Ba3B2N4 (P212121): calculated and measured properties

Volume
- expt.: 19.25 Å³/atom (diffraction)
- calculated, PBEsol: 18.72 Å³/atom
- calculated, r²SCAN+rVV10: 19.07 Å³/atom
- calculated, HSE06: 19.27 Å³/atom
- calculated, PET-OMat-S (machine-learned potential): 19.85 Å³/atom
- calculated, r2SCAN: 19.37 Å³/atom
- calculated, PET-MAD-S 1.6+D3(BJ) (machine-learned potential): 19.05 Å³/atom